Relaxed structures from a DFT study of In on La's site in LaAlO3 (R-3c)

They can include metastable forms and reference structures, such as a clean host or a free molecule. Learned potentials proposed many of the starting structures, and made any amorphous part.

A periodic cell (Al40InLa39O120), relaxed in r2SCAN:
200
Lattice="-2.6844 -4.6495 13.1107 8.0532 7.7492 8.7405 -13.4219 1.5498 4.3702" pbc="T T T"
O -1.149 1.943 3.21
O -2.957 -0.028 3.313
O 1.446 2.561 3.306
In -0.12 -0.078 3.366
Al -2.664 1.52 4.358
Al -13.399 1.557 4.389
Al -8.052 1.559 4.378
O -1.378 0.612 5.405
O -6.744 0.668 5.427
O -2.454 3.114 5.39
La 0.014 3.097 5.44
O 2.916 3.115 5.444
La -2.684 -1.55 5.464
O -4.059 0.945 5.528
La -5.354 3.102 5.451
O -9.434 0.967 5.584
O 1.301 1 5.576
Al 0.006 0.009 6.54
Al 2.687 4.649 6.55
Al -5.364 0.002 6.551
O -6.689 -0.914 7.575
O -1.301 -0.942 7.567
La -8.011 1.546 7.647
O -9.358 3.645 7.566
O -3.969 3.706 7.577
O 1.387 3.717 7.582
La 5.356 6.202 7.62
O -3.995 -0.67 7.682
O -9.394 -0.581 7.724
O -11.283 1.54 7.654
O -5.545 1.53 7.674
La -2.689 1.545 7.654
O -0.215 1.523 7.682
O -6.659 3.994 7.664
O -1.294 3.997 7.665
O 4.072 4.017 7.696
O 2.488 6.185 7.668
Al -2.681 -1.554 8.736
Al -8.06 -1.536 8.741
Al -10.792 3.101 8.725
Al -5.362 3.1 8.735
Al -0.002 3.102 8.731
O -9.472 2.144 9.734
O -1.369 -2.43 9.782
La -10.75 -0.002 9.822
O -7.837 0.005 9.823
La -5.356 -0.008 9.843
O -2.496 0.026 9.79
La 0.003 -0.002 9.827
O -13.192 0.065 9.751
O -4.079 2.2 9.81
O 1.295 2.209 9.799
La -8.051 4.648 9.821
O -5.165 4.668 9.796
La -2.674 4.658 9.826
O 0.198 4.672 9.796
La 2.693 4.661 9.822
O -1.362 6.869 9.784
O 4.042 6.865 9.759
O -4.051 -2.186 9.902
O -6.767 2.483 9.87
O -1.394 2.495 9.883
O 1.328 7.121 9.903
O 6.78 7.191 10.03
Al -8.06 1.544 10.909
Al -2.68 1.552 10.924
Al 2.682 1.551 10.916
Al -5.373 6.201 10.922
Al 0.006 6.199 10.921
Al 5.388 6.222 10.937
O -6.674 5.262 11.942
O -1.302 5.272 11.942
O 4.082 5.259 11.945
O -10.928 -1.569 12.042
La -8.054 -1.552 12.016
O -5.562 -1.56 12.032
La -2.68 -1.564 12.023
O -0.191 -1.572 12.042
O -9.35 0.623 11.958
O -3.965 0.607 11.982
O 1.393 0.616 11.96
O -12.045 0.885 12.043
O -6.656 0.915 12.041
O -1.282 0.905 12.026
La -10.749 3.103 12.009
O -8.27 3.09 12.006
La -5.373 3.101 12.011
O -2.88 3.084 12.04
La -0.002 3.102 12.01
O 2.496 3.079 12.041
O 1.384 5.537 12.05
O -5.608 7.733 12.044
La 2.669 7.747 12.02
La -2.684 7.754 12.009
O -4.017 -3.778 12.086
O -3.987 5.555 12.054
O -0.189 7.732 12.058
Al -10.738 0.001 13.104
Al -5.371 -0.005 13.115
Al -0.002 0.003 13.105
Al 2.688 4.65 13.106
Al -8.048 4.659 13.101
Al -2.681 4.653 13.105
O -2.422 -3.028 14.091
O -6.761 3.74 14.147
O -4.01 8.356 14.05
La -10.726 -3.096 14.197
O -7.853 -3.083 14.174
La -5.344 -3.118 14.213
O -9.441 -0.894 14.17
O -4.106 -0.937 14.219
O -6.774 -0.604 14.237
O -1.409 -0.576 14.243
O -10.549 1.574 14.167
La -8.056 1.552 14.183
O -5.174 1.564 14.181
La -2.684 1.552 14.194
O 0.202 1.575 14.169
La 2.683 1.553 14.192
O -1.38 3.748 14.153
O 3.989 3.759 14.161
O -7.813 6.239 14.191
La -5.35 6.228 14.194
O -2.449 6.211 14.178
La 0.005 6.207 14.201
O 2.878 6.223 14.17
O -12.114 -0.62 14.262
O -9.433 4.043 14.255
O -4.07 4.036 14.259
O 1.307 4.032 14.262
Al -13.421 -1.55 15.288
Al -2.655 -1.583 15.292
Al -8.04 -1.548 15.284
Al -5.377 3.112 15.284
Al -0.003 3.105 15.284
Al -2.736 7.756 15.288
O -14.741 -2.487 16.275
O -9.332 -2.48 16.328
O -6.673 2.176 16.324
O -1.313 2.169 16.318
O -3.981 6.743 16.279
O -12.039 -2.218 16.419
O -6.601 -2.188 16.386
La -10.742 -0.003 16.384
O -8.235 -0.022 16.413
La -5.389 0.037 16.377
O -2.926 -0.042 16.422
La -0.002 0.014 16.378
O -9.349 2.444 16.406
O -3.996 2.455 16.42
O 1.375 2.456 16.425
La -8.072 4.632 16.376
O -5.604 4.646 16.404
La -2.688 4.644 16.376
O 5.171 4.625 16.414
O -0.208 4.657 16.392
La 2.676 4.652 16.387
O -6.62 7.215 16.457
Al -2.694 1.547 17.477
Al 2.684 1.55 17.472
Al -8.056 1.552 17.476
Al -5.356 6.216 17.465
O -10.523 -1.517 18.523
O -12.133 0.653 18.547
O -6.756 0.656 18.542
O -1.384 0.654 18.531
O -7.86 3.127 18.536
O -2.493 3.12 18.543
O 2.884 3.113 18.547
O -4.069 5.318 18.533
O 1.316 5.303 18.512
La -13.436 -1.552 18.582
O -9.443 0.943 18.623
O 1.306 0.938 18.634
O -4.077 0.951 18.633
La -5.367 3.113 18.569
La -0.003 3.108 18.566
O -6.745 5.603 18.627
O -1.371 5.569 18.635
Al -10.743 -0.01 19.654
Al -5.358 0 19.655
Al 2.683 4.647 19.666
Al -8.056 4.654 19.66
Al -2.685 4.652 19.66
La -2.688 1.552 20.747
O -9.367 3.716 20.681
O -3.997 3.723 20.68
O 1.359 3.735 20.671
O -10.94 1.515 20.784
O -5.564 1.528 20.789
La -8.059 1.552 20.751
O -6.678 3.99 20.784
O -1.316 3.989 20.802
La -5.372 6.197 20.761
Al -5.367 3.103 21.843
Al 0.008 3.105 21.844
O -9.432 2.201 22.891
La -8.05 4.652 22.945
O -5.166 4.677 22.894
O -6.745 2.486 23.009

A periodic cell (Al40InLa39O120, charge -2), relaxed in r2SCAN:
200
Lattice="-2.6844 -4.6495 13.1107 8.0532 7.7492 8.7405 -13.4219 1.5498 4.3702" pbc="T T T"
Al 0 0.003 0.007
La -5.368 0.003 3.276
O -2.898 0.001 3.277
In 0.001 0.002 3.278
O 1.452 2.507 3.274
Al -8.054 1.549 4.369
Al -2.675 1.551 4.367
La -2.638 -1.525 5.43
O -9.451 0.892 5.449
La -0.001 3.051 5.428
O -6.785 0.633 5.458
O -4.116 0.921 5.462
O -7.888 3.096 5.468
La -5.36 3.095 5.462
O -2.551 3.112 5.477
O 2.854 3.111 5.456
O -1.468 0.692 5.559
O 1.334 0.932 5.563
Al 0.003 0 6.549
Al 2.681 4.646 6.549
Al -10.74 0.008 6.558
Al -5.361 0.001 6.553
O -6.62 -0.917 7.647
O -9.298 -0.665 7.633
O -3.942 -0.631 7.646
La -8.076 1.552 7.647
La -2.677 1.553 7.641
O 1.426 3.734 7.649
O -1.258 4.014 7.646
O 4.105 4.006 7.637
O -1.261 -0.905 7.668
O -10.72 1.549 7.651
O -0.151 1.547 7.676
O -5.519 1.552 7.651
O -3.948 3.749 7.658
O -9.3 3.766 7.663
O -6.625 4.02 7.65
La 5.375 6.201 7.655
Al -8.051 -1.549 8.741
Al -2.682 -1.544 8.736
Al -10.741 3.092 8.739
Al -5.367 3.103 8.742
Al 0.006 3.101 8.74
O 6.582 7.066 9.734
O -1.42 -2.461 9.828
O -4.111 -2.176 9.825
La -10.772 0.027 9.801
O -7.885 0.006 9.827
La -5.363 0.009 9.83
O -2.523 0.012 9.83
La 0.001 0 9.824
O -4.106 2.198 9.841
O 1.264 2.188 9.844
O -6.781 2.468 9.84
O -1.419 2.477 9.844
La -8.061 4.645 9.829
O -5.207 4.653 9.838
La -2.684 4.65 9.834
O 0.168 4.651 9.83
La 2.697 4.653 9.835
O -1.418 6.825 9.821
O 3.931 6.833 9.832
O 1.259 7.117 9.825
O -13.277 -0.069 9.93
O -9.449 2.211 9.852
Al -5.367 -3.097 10.925
Al -8.049 1.552 10.929
Al -2.684 1.556 10.927
Al -5.368 6.201 10.927
Al 0 6.2 10.921
Al 5.378 6.203 10.925
O -3.946 -3.74 11.99
O -10.9 -1.553 12.023
La -2.684 -1.552 12.021
La -13.423 -1.543 12.014
La -8.051 -1.547 12.018
O -5.53 -1.549 12.021
O -0.165 -1.547 12.017
O -9.313 0.634 12.016
O -3.95 0.646 12.009
O 1.425 0.63 12.019
O -12.003 0.91 12.046
O -6.63 0.911 12.017
O -1.259 0.921 12.019
La -10.736 3.097 12.012
O -8.196 3.098 12.034
La -5.37 3.112 12.028
O -2.847 3.103 12.023
La 0.004 3.102 12.019
O 2.517 3.097 12.026
O -6.628 5.291 12.021
O -1.263 5.281 12.011
O 4.076 5.29 12.001
O -3.945 5.562 12.016
O 1.412 5.563 12.019
O -5.521 7.754 11.992
La -2.688 7.753 12.024
O -0.158 7.75 12.006
Al -10.735 -0.001 13.11
Al -5.367 0.005 13.108
Al 0.002 -0.004 13.111
Al -8.052 4.652 13.112
Al -2.686 4.652 13.114
Al 2.686 4.656 13.11
O -2.543 -3.026 14.103
O -4.035 8.369 14.105
La -10.738 -3.099 14.201
O -7.882 -3.095 14.199
La -5.325 -3.116 14.233
O -9.47 -0.917 14.197
O -4.098 -0.877 14.187
O -12.152 -0.639 14.217
O -6.787 -0.628 14.21
O -1.417 -0.616 14.205
O -10.567 1.547 14.21
La -2.684 1.542 14.207
La -8.048 1.556 14.212
O -5.211 1.565 14.194
O 0.175 1.556 14.197
La 2.694 1.551 14.199
O -6.789 3.748 14.214
O -1.416 3.731 14.202
O 3.95 3.736 14.201
O -9.474 4.015 14.211
O -4.108 4.025 14.206
O 1.266 4.023 14.206
O -7.922 6.197 14.184
La -5.372 6.247 14.238
O -2.508 6.19 14.204
La -0.006 6.208 14.205
O 2.859 6.2 14.202
Al -8.053 -1.55 15.295
Al -2.686 -1.557 15.297
Al -13.423 -1.549 15.299
Al -10.732 3.099 15.3
Al -5.364 3.103 15.298
Al 0.009 3.102 15.295
O -14.691 -2.46 16.362
O -9.331 -2.458 16.379
O -4.034 -2.312 16.385
O -12.008 -2.186 16.399
O -6.664 -2.188 16.403
La -10.746 -0.007 16.392
O -8.223 0.002 16.387
La -5.351 -0.021 16.39
O -2.821 0.022 16.376
La 0.003 -0.002 16.386
O -6.633 2.188 16.387
O -1.247 2.19 16.393
O -9.318 2.461 16.394
O -3.937 2.456 16.383
O 1.436 2.471 16.38
O -5.507 4.625 16.407
La -2.681 4.649 16.389
O -0.148 4.643 16.394
La -8.036 4.675 16.388
La 2.697 4.66 16.382
O 5.211 4.653 16.385
O -3.916 6.789 16.388
O -6.716 6.963 16.388
Al -2.677 1.546 17.48
Al -8.052 1.551 17.479
Al 2.688 1.554 17.476
Al -5.368 6.208 17.48
La -13.461 -1.579 18.606
O -12.161 0.626 18.57
O -6.797 0.64 18.577
O -1.428 0.627 18.576
O -9.478 0.913 18.571
O -4.107 0.916 18.57
O 1.258 0.921 18.562
O -7.896 3.094 18.579
La -5.369 3.106 18.566
O -2.511 3.096 18.576
La 0.008 3.102 18.569
O 2.844 3.105 18.561
O -4.099 5.27 18.572
O 1.261 5.289 18.577
O -6.78 5.534 18.591
O -1.421 5.574 18.576
Al -10.737 0.001 19.665
Al -5.368 0.003 19.666
Al -8.048 4.651 19.668
Al -2.681 4.655 19.664
La -2.68 1.544 20.749
O -10.886 1.562 20.749
O -5.526 1.55 20.756
La -8.05 1.551 20.758
O -0.162 1.55 20.753
O -9.31 3.74 20.757
O -3.94 3.73 20.757
O 1.423 3.733 20.751
O -6.63 4.006 20.767
O -1.256 4.02 20.757
Al -5.364 3.098 21.849
Al 0.006 3.104 21.85
O -9.476 2.185 22.937
O -6.787 2.456 22.937
O -5.198 4.643 22.947
La -8.05 4.651 22.952

A periodic cell (Al40InLa39O120, charge -1, atomic moments summing to 0.9 μB), relaxed in r2SCAN:
200
Lattice="-2.6844 -4.6495 13.1107 8.0532 7.7492 8.7405 -13.4219 1.5498 4.3702" pbc="T T T"
Al 0.004 0.003 0.011
O -1.277 2.171 3.244
O -2.915 -0.007 3.29
In -0.04 0.017 3.259
O 1.431 2.51 3.3
Al -2.672 1.539 4.367
Al -8.055 1.552 4.373
La -2.651 -1.535 5.442
O -6.759 0.645 5.43
O -2.502 3.115 5.443
La 0.004 3.069 5.444
O -1.422 0.658 5.483
O -9.437 0.918 5.509
O -4.082 0.93 5.504
O 1.314 0.942 5.549
O -7.86 3.108 5.452
La -5.358 3.097 5.465
O 2.878 3.11 5.455
Al 0.002 0.001 6.542
Al -10.757 0.008 6.561
Al -5.365 0.002 6.554
Al 2.683 4.649 6.554
O -6.66 -0.916 7.604
O -1.293 -0.912 7.619
La -2.68 1.546 7.647
O -9.328 3.722 7.617
O -3.962 3.725 7.617
O 1.407 3.727 7.62
O -9.341 -0.636 7.681
O -3.977 -0.643 7.68
O -10.919 1.549 7.652
La -8.059 1.549 7.651
O -5.553 1.546 7.659
O -0.183 1.543 7.671
O -6.645 4.014 7.668
O -1.279 4.011 7.667
O 4.087 4.014 7.672
La 5.369 6.205 7.651
Al -8.055 -1.545 8.741
Al -2.683 -1.548 8.74
Al -10.755 3.094 8.735
Al -5.367 3.101 8.741
Al 0.003 3.102 8.739
O -1.39 -2.453 9.801
La -10.768 0.019 9.809
O -7.858 0.006 9.826
La -5.361 0.001 9.833
O -2.503 0.012 9.824
La 0.002 -0.002 9.825
O -9.448 2.188 9.802
O -4.089 2.193 9.818
O 1.281 2.191 9.818
La -8.057 4.645 9.828
O -5.182 4.658 9.825
La -2.682 4.651 9.831
O 0.185 4.657 9.823
La 2.693 4.66 9.833
O -1.392 6.841 9.802
O 3.976 6.843 9.798
O 6.649 7.111 9.845
O -4.075 -2.181 9.871
O -13.24 -0.028 9.877
O -6.767 2.476 9.867
O -1.404 2.482 9.866
O 1.293 7.121 9.873
Al -5.369 -3.098 10.926
Al -8.055 1.549 10.923
Al -2.684 1.553 10.927
Al 2.686 1.551 10.927
Al -5.37 6.201 10.928
Al 0.001 6.2 10.924
Al 5.381 6.211 10.932
O -3.978 -3.743 12.043
O -10.923 -1.556 12.028
O -5.552 -1.553 12.024
La -2.682 -1.556 12.022
O -0.183 -1.553 12.027
La -13.429 -1.54 12.012
La -8.058 -1.546 12.018
O -9.339 0.632 11.983
O -3.965 0.628 11.991
O 1.406 0.623 11.989
O -6.652 0.912 12.041
O -1.277 0.916 12.037
La -10.743 3.096 12.015
O -8.235 3.094 12.027
La -5.371 3.107 12.022
O -2.871 3.096 12.03
La -0.001 3.101 12.016
O 2.5 3.092 12.032
O -6.654 5.277 11.982
O -1.289 5.279 11.977
O 4.076 5.277 11.974
O -3.97 5.562 12.044
O 1.392 5.556 12.049
O -5.559 7.747 12.017
O -0.185 7.745 12.025
La 2.677 7.747 12.021
La -2.69 7.755 12.024
O -12.027 0.908 12.059
Al -10.736 0 13.108
Al -5.369 -0.001 13.113
Al 0.001 -0.001 13.112
Al -8.051 4.653 13.111
Al -2.687 4.653 13.112
Al 2.688 4.654 13.111
O -2.492 -3.059 14.145
O -4.044 8.374 14.115
La -10.736 -3.096 14.199
O -7.863 -3.092 14.194
La -5.342 -3.114 14.222
O -9.446 -0.906 14.173
O -4.09 -0.906 14.187
O -12.126 -0.632 14.248
O -6.771 -0.621 14.236
O -1.408 -0.611 14.231
La -2.683 1.546 14.204
O -10.55 1.557 14.196
La -8.051 1.555 14.206
O -5.186 1.562 14.192
O 0.19 1.562 14.192
La 2.692 1.551 14.198
O -6.773 3.739 14.182
O -1.397 3.738 14.175
O 3.974 3.741 14.174
O -9.455 4.029 14.237
O -4.087 4.028 14.236
O 1.289 4.025 14.24
O -7.87 6.207 14.194
La -5.364 6.237 14.225
O -2.487 6.202 14.196
La -0.003 6.208 14.206
O 2.879 6.208 14.194
Al -2.677 -1.564 15.299
Al -13.421 -1.548 15.298
Al -8.05 -1.549 15.293
Al -5.368 3.105 15.295
Al 0.002 3.102 15.296
O -14.718 -2.467 16.333
O -9.344 -2.465 16.349
O -3.947 6.782 16.348
O -12.029 -2.193 16.422
O -6.652 -2.187 16.413
La -10.742 -0.002 16.393
O -8.236 -0.006 16.397
La -5.368 0.001 16.39
O -2.875 -0.007 16.398
La 0.001 0 16.386
O -6.649 2.176 16.359
O -1.284 2.175 16.354
O -9.331 2.464 16.408
O -3.964 2.46 16.408
O 1.401 2.462 16.412
O -5.555 4.639 16.402
La -2.688 4.65 16.385
O -0.186 4.646 16.397
O 5.186 4.646 16.395
La -8.049 4.66 16.389
La 2.686 4.654 16.384
O -6.67 7.088 16.421
Al -2.685 1.546 17.482
Al -8.053 1.552 17.48
Al 2.686 1.554 17.479
Al -5.364 6.218 17.476
O -4.077 5.285 18.544
O 1.294 5.295 18.54
La -13.443 -1.569 18.598
O -12.144 0.633 18.553
O -6.777 0.64 18.556
O -1.407 0.632 18.552
O -9.458 0.924 18.602
O -4.092 0.934 18.606
O 1.283 0.925 18.602
O -7.871 3.104 18.567
La -5.368 3.114 18.571
O -2.496 3.104 18.566
La 0.003 3.101 18.568
O 2.868 3.107 18.563
O -6.764 5.562 18.608
O -1.393 5.57 18.612
Al -10.738 -0.001 19.665
Al -5.366 0.002 19.663
Al -8.052 4.653 19.665
Al -2.684 4.654 19.665
O -9.34 3.731 20.721
O -3.974 3.731 20.72
O 1.387 3.734 20.712
O -10.918 1.546 20.766
O -5.553 1.541 20.771
La -2.686 1.55 20.753
O -0.186 1.546 20.765
La -8.057 1.551 20.756
O -6.659 4.005 20.789
O -1.291 4.01 20.791
Al -5.368 3.101 21.85
Al 0.002 3.103 21.851
O -9.452 2.19 22.914
La -8.05 4.655 22.949
O -5.18 4.654 22.937
O -6.763 2.469 22.979

A periodic cell (Al16InLa15O48, charge -1, atomic moments summing to 0.9 μB), relaxed in r2SCAN:
80
Lattice="-5.3688 3.0997 8.7405 -5.3688 -3.0997 -8.7405 0 -6.1993 8.7405" pbc="T T T"
In -5.343 -3.122 -5.463
Al -5.366 -6.173 -4.379
Al -8.035 -1.556 -4.381
O -5.302 -4.616 -3.311
O -4.122 -2.153 -3.287
O -6.858 -2.368 -3.134
Al -5.369 -3.09 -2.204
O -3.902 -3.805 -1.193
La -5.366 -6.188 -1.111
La -8.055 -1.553 -1.098
La -2.682 -1.541 -1.092
O -6.588 -4.02 -1.045
O -5.435 -1.591 -1.028
Al -5.375 -9.283 0.011
Al -2.681 -4.644 -0.001
O -5.322 -7.632 0.935
O -8.026 -3.021 0.998
O -2.605 -3.042 1.018
O -6.839 -0.608 1.044
O -1.502 -0.611 1.005
O -4.151 -5.241 1.06
La -5.376 -3.089 1.08
O -6.842 -5.445 1.226
O -9.523 -0.785 1.226
O -4.164 -0.842 1.192
Al -5.363 -6.213 2.184
Al -8.065 -1.533 2.192
Al -2.677 -1.53 2.183
O -3.866 -6.888 3.139
O -6.583 -2.291 3.138
O -1.228 -2.256 3.169
O -6.585 -7.147 3.296
La -8.042 -4.643 3.283
La -2.682 -4.648 3.269
O -9.25 -2.503 3.32
O -3.904 -2.494 3.308
La -5.375 0.008 3.266
O -2.833 -0.049 3.349
O -5.427 -4.722 3.38
O -8.04 -0.055 3.371
Al -2.693 -7.745 4.362
Al -5.37 -3.094 4.369
La -5.369 -6.223 5.445
O -7.965 -6.132 5.375
O -2.643 -6.124 5.369
O -6.84 -3.685 5.427
O -1.47 -3.706 5.417
O -5.318 -1.469 5.356
La -2.67 -1.522 5.432
O -4.148 0.962 5.433
La -8.08 -1.514 5.452
O -9.521 -3.936 5.564
O -4.156 -3.903 5.591
O -6.826 0.76 5.595
Al -8.049 -4.64 6.551
Al -2.686 -4.641 6.552
Al -5.363 0.007 6.551
O -6.579 -5.351 7.529
O -1.213 -5.387 7.501
O -3.899 -0.742 7.507
La -5.362 -3.093 7.649
O -9.267 -5.587 7.676
O -3.902 -5.574 7.685
O -2.723 -3.162 7.743
O -8.131 -3.149 7.724
O -6.588 -0.932 7.676
O -5.406 1.485 7.75
Al -5.369 -6.189 8.734
Al -2.689 -1.542 8.737
La -8.086 -4.652 9.842
O -5.295 -4.591 9.761
O -4.159 -2.152 9.784
La -2.663 -4.649 9.855
O -6.837 -2.387 9.935
La -5.375 0.042 9.856
Al -5.367 -3.089 10.92
O -3.894 -3.792 11.907
O -6.578 -4.014 12.063
O -5.441 -1.581 12.077
La -5.373 -3.086 14.19

A periodic cell (Al16InLa15O48, charge +2), relaxed in HSE06:
80
Lattice="-5.3688 3.0997 8.7405 -5.3688 -3.0997 -8.7405 0 -6.1993 8.7405" pbc="T T T"
O -3.803 -2.289 -5.555
In -5.817 -3.212 -5.326
Al -8.053 -1.549 -4.369
O -5.168 -4.436 -3.556
O -6.68 -2.326 -3.308
O -3.951 -2.039 -3.009
Al -5.336 -3.08 -2.197
O -6.686 -4.087 -1.261
La -5.352 -6.233 -1.076
O -4.033 -3.899 -1.076
La -8.054 -1.575 -1.139
La -2.689 -1.531 -1.041
O -5.559 -1.644 -0.926
Al -10.689 0.003 0.038
Al -5.363 -0.009 0.024
O -5.114 -7.64 0.918
O -9.255 -0.873 0.924
O -7.773 -3.119 0.976
O -2.5 -3.026 0.999
O -6.708 -5.511 1.052
La -5.306 -3.157 1.052
O -3.946 -0.772 1.06
O -3.983 -5.276 1.259
O -6.698 -0.591 1.351
O -1.183 -0.611 1.391
Al -8.029 -1.712 2.036
Al -5.407 -6.246 2.124
Al -2.689 -1.58 2.199
O -6.641 -7.295 3.128
O -4.084 -2.499 3.116
O -9.379 -2.445 3.08
O -4.023 -7.045 3.329
La -8.07 -4.656 3.263
La -2.623 -4.592 3.271
O -1.394 -2.356 3.34
La -5.291 -0.019 3.303
O -5.534 -4.801 3.379
O -6.799 -2.209 3.385
O -2.816 -0.122 3.424
Al -10.703 -3.065 4.344
Al -5.353 -3.12 4.381
Al -2.616 -7.662 4.535
O -7.886 -6.123 5.328
O -6.749 0.578 5.319
O -2.423 -6.092 5.381
O -3.957 -3.922 5.387
O -9.337 -3.833 5.402
O -5.156 -1.527 5.405
La -5.397 -6.187 5.517
La -8.032 -1.625 5.539
La -2.688 -1.603 5.525
O -6.653 -3.753 5.599
O -1.256 -3.698 5.631
O -4.041 0.943 5.566
Al -8.033 -4.655 6.543
Al -2.665 -4.652 6.57
Al -5.367 -0.022 6.553
O -9.415 -5.568 7.467
O -4.058 -5.581 7.509
O -6.7 -0.946 7.54
O -6.737 -5.447 7.688
O -8.184 -3.163 7.714
O -2.87 -3.168 7.721
La -5.354 -3.106 7.67
O -4.012 -0.719 7.69
O -5.591 1.491 7.707
O -1.386 -5.419 7.76
Al -8.028 -1.567 8.749
Al -2.666 -1.581 8.723
O -5.2 -4.593 9.738
La -8.018 -4.655 9.762
La -2.679 -4.657 9.812
O -6.691 -2.359 9.821
La -5.361 0.005 9.797
O -4.009 -2.17 9.945
Al -5.361 -3.12 10.922
O -6.752 -4.108 11.911
O -3.999 -3.865 12.02
O -5.501 -1.625 12.119
La -5.301 -3.058 14.212

A periodic cell (Al16InLa15O48), relaxed in HSE06:
80
Lattice="-5.3688 3.0997 8.7405 -5.3688 -3.0997 -8.7405 0 -6.1993 8.7405" pbc="T T T"
In -5.494 -3.185 -5.345
Al -8.029 -1.578 -4.374
O -5.15 -4.521 -3.461
O -6.731 -2.457 -3.324
O -4.047 -2.076 -3.13
Al -5.363 -3.09 -2.196
O -6.671 -4.084 -1.195
La -5.355 -6.227 -1.053
O -4.005 -3.793 -1.079
La -8.051 -1.551 -1.114
La -2.717 -1.537 -1.131
O -5.587 -1.606 -0.998
Al -8.047 -4.662 0.007
Al -10.7 0.006 0.029
O -9.301 -0.915 0.873
O -5.056 -7.658 0.967
O -2.439 -3.02 1.026
O -3.931 -0.815 0.995
O -6.748 -5.589 1.074
O -7.782 -3.087 1.059
La -5.358 -3.094 1.077
O -4.05 -5.194 1.186
O -6.673 -0.595 1.289
O -1.147 -0.57 1.438
Al -5.331 -6.228 2.188
Al -8.107 -1.539 2.174
Al -2.662 -1.544 2.21
O -9.433 -2.547 3.085
O -4.076 -2.482 3.121
O -6.533 -7.36 3.189
O -3.941 -6.718 3.348
O -5.654 -4.681 3.319
La -8.086 -4.613 3.255
La -2.682 -4.635 3.266
O -8.629 -0.007 3.284
La -5.339 -0.017 3.302
O -1.381 -2.253 3.398
O -6.78 -2.161 3.41
O -2.934 -0.065 3.36
Al -2.737 -7.743 4.354
Al -5.38 -3.096 4.374
O -6.767 0.598 5.344
O -7.813 -6.163 5.365
La -5.361 -6.184 5.426
O -2.407 -6.172 5.44
O -3.989 -3.974 5.351
O -9.363 -3.911 5.379
O -5.12 -1.528 5.429
La -8.066 -1.555 5.466
La -2.668 -1.577 5.49
O -6.681 -3.719 5.604
O -1.289 -3.717 5.634
O -4.061 0.963 5.561
Al -8.047 -4.65 6.546
Al -2.679 -4.657 6.566
Al -5.38 -0.009 6.55
O -9.434 -5.585 7.456
O -4.066 -5.575 7.491
O -6.693 -0.96 7.539
O -6.745 -5.367 7.732
O -8.262 -3.147 7.708
La -5.379 -3.112 7.663
O -2.917 -3.135 7.69
O -4.001 -0.65 7.708
O -5.65 1.515 7.69
O -1.391 -5.361 7.809
Al -5.361 -6.19 8.744
Al -8.046 -1.545 8.736
La -8.037 -4.666 9.843
O -5.136 -4.599 9.76
O -6.733 -2.422 9.795
La -5.359 0.019 9.798
La -2.652 -4.669 9.86
O -4.053 -2.135 9.928
Al -5.362 -3.111 10.915
O -6.687 -4.121 11.904
O -3.945 -3.777 12.031
O -5.591 -1.629 12.099
Al -5.367 0.001 13.096
La -5.354 -3.096 14.185

A periodic cell (Al16InLa15O48, charge -1, net moment 1 μB), relaxed in HSE06:
80
Lattice="-5.3688 3.0997 8.7405 -5.3688 -3.0997 -8.7405 0 -6.1993 8.7405" pbc="T T T"
In -5.405 -3.121 -5.47
Al -8.031 -1.566 -4.379
Al -2.7 -1.56 -4.38
O -5.145 -4.652 -3.282
O -6.729 -2.419 -3.308
O -3.996 -2.147 -3.125
Al -5.359 -3.103 -2.202
O -6.704 -4.043 -1.197
La -5.368 -6.203 -1.086
La -8.048 -1.557 -1.11
La -2.692 -1.545 -1.096
O -4.016 -3.774 -1.025
O -5.583 -1.588 -1.041
Al -10.722 0 0.01
O -9.33 -0.891 0.936
O -5.12 -7.685 1
O -6.714 -5.544 1.019
O -2.445 -3.069 1.042
O -3.983 -0.861 0.995
O -7.808 -3.079 1.059
La -5.353 -3.099 1.075
O -4.025 -5.244 1.198
O -6.672 -0.625 1.232
O -1.298 -0.635 1.227
Al -5.353 -6.214 2.184
Al -8.067 -1.546 2.186
Al -2.664 -1.549 2.191
O -9.392 -2.527 3.139
O -4.053 -2.479 3.132
O -6.695 -7.135 3.166
La -8.058 -4.654 3.269
O -5.603 -4.674 3.31
La -2.677 -4.644 3.268
O -8.299 -0.023 3.298
La -5.372 -0.01 3.29
O -2.936 -0.041 3.321
O -3.979 -6.794 3.351
O -1.388 -2.29 3.374
O -6.732 -2.216 3.382
Al -10.73 -3.093 4.364
Al -5.363 -3.102 4.369
O -7.816 -6.169 5.414
La -5.348 -6.23 5.425
O -2.431 -6.183 5.431
O -9.364 -3.971 5.368
O -3.994 -3.982 5.353
La -8.071 -1.544 5.441
O -5.111 -1.529 5.424
La -2.634 -1.547 5.448
O -6.71 0.643 5.373
O -6.68 -3.721 5.597
O -1.308 -3.742 5.601
O -4.028 0.94 5.568
Al -8.045 -4.652 6.552
Al -2.681 -4.658 6.552
Al -5.363 -0.009 6.551
O -9.418 -5.58 7.497
O -4.053 -5.578 7.501
O -6.704 -0.952 7.523
O -6.733 -5.337 7.744
O -8.273 -3.136 7.687
La -5.37 -3.107 7.654
O -2.91 -3.131 7.678
O -4.02 -0.661 7.725
O -5.602 1.515 7.679
O -1.368 -5.339 7.751
Al -5.359 -6.199 8.737
Al -8.044 -1.555 8.733
Al -2.682 -1.555 8.74
La -8.058 -4.673 9.85
O -5.123 -4.618 9.781
O -6.711 -2.441 9.76
La -5.349 0.027 9.835
La -2.642 -4.67 9.852
O -4.029 -2.158 9.94
Al -5.361 -3.107 10.92
O -6.696 -4.058 11.901
O -4.006 -3.776 12.077
O -5.583 -1.599 12.065
La -5.349 -3.103 14.185
